Within r2SCAN meta-GGA, Au1 O2 Sc1 in P63/mmc is found to have a compression modulus of 150 GPa.

Al1 In1 P2 in P-4m2 was studied in HSE06 hybrid DFT, where its calculated minimum vertical gap between the valence and conduction bands equals 2.47 eV and its calculated band gap with SOC equals 2.21 eV. When Al0.5In0.5P (alloy, F-43m) is measured, the smallest direct gap is 2.61 eV (film, 6e+17 carriers per cm³, p-type cladding layer in laser structure, photoreflectance). When In0.5Al0.5P (zincblende random alloy, F-43m) is measured, the smallest direct gap is 2.6 eV (film, low-temperature optical absorption).

Within r²SCAN+rVV10, the (100) surface of Cd2Sn2SbP3 in C2 is found to have a γ_surf of 0.71 J/m².

Within r2SCAN meta-GGA, O4 Si1 Zn2 in Pbca is found to have a crystallographic density Dx of 4.59 g/cc, a decomposition energy ΔEd (compound minus competing phases) of 45 meV/atom and a cohesive energy (E_coh) of 4.93 eV per atom. Measurements on O4 Si1 Zn2 (willemite, R-3) find a density of 4 g/cm³ (specific gravity of mineral).

Be1 Mg1 Te2 in I-42d was studied in HSEsol, where its volume per atom equals 26.9 Å3/atom.

Within HSE06 hybrid DFT, Ag1 Dy1 Te2 in P-421m (remark: 4f moments left out) is found to have a net spin moment of 0.00 μB per atom.

Ag2NiCrF7 weberite was studied in r²SCAN+U, where its enthalpy of formation equals -2.18 eV per atom.

Within DD-r²SCANH with spin-orbit coupling, ZrMoO5 in C2/c is found to have a lowest direct band-to-band transition energy minus band gap in DD-r2SCANH of 0.04 eV.

Within r²SCAN+rVV10, Sc5 Se6 in C2/m is found to have a net spin moment of 0.00 μB per atom.

Within HSE06 hybrid DFT, B6 Ba6 Hf1 O18 Zn1 in R-3 is found to have a calculated minimum vertical gap between the valence and conduction bands of 6.30 eV.

Within r2SCAN meta-GGA, Pb1 Pd4 Sb3 in P-6m2 is found to have a volume per atom of 20.9 Å3/atom.

Within r²SCAN+rVV10, Cu2 Ge1 Hg1 S1 Se3 in Cm is found to have an elongation of the crystal's equilibrium form of 1.01, a flatness of the Wulff polyhedron of 1.16, a fraction of the Wulff shape covered by the predominant {hkl} family of 24 %, an average surface energy of the equilibrium crystal shape of 0.54 J/m², a formation energy of a 5 nm nanoparticle of -0.213 eV per atom and a sphericity (Wulff construction) of 0.939.

A (010) slab of Cu3 Y2 in Cmcm was studied in r2SCAN meta-GGA, where its vacuum work function equals 3.05 eV.

The Co interstitial in Ag1 Cu7 in Pmmm was studied in r2SCAN meta-GGA, where its relaxation volume of one Co interstitial equals 23.6 Å³ and its change in total magnetic moment of the cell on adding one Co atom equals 1.92 μB.

dhcp Sm was studied in r2SCAN meta-GGA, where its crystallographic density Dx equals 7.33 g/cc and its total density of states (TDOS) at EF equals 1.16 per eV per atom. In experiments on Sm (hexagonal), the density is 7.52 g/cm³.

Within r2SCAN meta-GGA, Lu2 Zn17 in R-3m is found to have a crystallographic density Dx of 8.43 g/cc, a decomposition energy ΔEd (compound minus competing phases) of -8 meV/atom, a cohesive energy (E_coh) of 2.01 eV per atom and a total density of states (TDOS) at EF of 0.21 per eV per atom.

Within HSE06 hybrid DFT, stillwellite-type PrGeBO5 in P31 is found to have a crystallographic density Dx of 5.29 g/cc and a decomposition energy ΔEd (compound minus competing phases) of -19 meV/atom.

C2 O6 Ti1 in Pa-3 was studied in r²SCAN+rVV10, where its compression modulus equals 63 GPa.

The (10-10) surface of Hf4GaAlC2 in P-6m2 was studied in DFT (PBEsol), where its γ_surf equals 2.09 J/m².

Within r²SCAN+rVV10, a (01-15) slab of Mg4 Se3 Te1 in R-3m is found to have a γ_surf of 0.52 J/m².

Within r2SCAN meta-GGA, Ba2PtO3 in Immm is found to have a crystallographic density Dx of 8.12 g/cc, a decomposition energy ΔEd (compound minus competing phases) of -14 meV/atom and a cohesive energy (E_coh) of 5.23 eV per atom.

Within r2SCAN meta-GGA, a (101) slab of B1 Nb2 in I4/mcm is found to have a γ_surf of 2.82 J/m².

O2 Pb1 Sr1 in Pmmn was studied in derived from HSE06, and from the study of self-trapping (r²SCAN+rVV10, with the carrier's self-interaction removed), with any spin-orbit correction, where its calculated conduction band minimum relative to the small hole polaron level, with any spin-orbit correction to Eg equals 1.14 eV.

Within r²SCAN+rVV10, brizziite (NaSbO3) is found to have an enthalpy of formation of -1.84 eV per atom.

A W atom occupying a Zr lattice site in baddeleyite (ZrO2) was studied in the study of a defect in HSE06 (with r²SCAN's lattice and size correction), where its donor level below the CBM (HSE06) equals 1.85 eV, its defect acceptor charge transition level (CTL) relative to EV from the HSE06 hybrid functional equals 5.05 eV and its deepest defect level from the nearest band edge (HSE06) equals 2.43 eV.

Interstitial He in BiIn3Te4 in I4/mmm was studied in r²SCAN+rVV10, where its binding energy of a single interstitial He atom equals -0.79 eV, its relaxation volume of one He interstitial equals 10.5 Å³ and its change in total magnetic moment of the cell on adding one He atom equals 0.00 μB.

Within an optimally tuned hybrid (PBE-based), CuTaO3 in C2/m is found to have a tuned fraction of short-range exact exchange of 30.2 % and a Wannier spread Ω of the orbital used for tuning of 0.87 Å².

A (031) slab of C2 Nb1 V3 in Imma was studied in r²SCAN+rVV10, where its γ_surf equals 3.13 J/m².

Within r2SCAN meta-GGA, Ca7 Ge1 O48 Ru16 in Cm is found to have a largest site-resolved magnetic moment of 1.41 μB, a saturation magnetization of 0.00 T and an energy of the lowest non-ferromagnetic order relative to the ferromagnetic state of -138 meV per magnetic atom.

Within r2SCAN meta-GGA, CaRh6GeP3 in P-6m2 is found to have a compression modulus of 204 GPa.

Bi8 Ga15 Ni1 P8 in C2 was studied in HSE06 hybrid DFT, where its calculated bandgap energy equals 0.00 eV.

orthorhombic LaYO3 was studied in an estimate of Ce³⁺'s light (r²SCAN+U ΔSCF and a learned potential's force constants), where its estimated Ce³⁺ Stokes shift equals 0.34 eV and its est. emission FWHM per band (Ce³⁺ doublet, 300 K) equals 229 meV.